We ran PBE on MnSe2 (Fd-3m) (on the lattice of MnS2) and found that its bulk modulus K is 62 GPa. When unstrained MnSe2 (Pa-3) is measured, the bulk modulus is 56.1 GPa (powder, synchrotron X-ray diffraction in a diamond-anvil cell).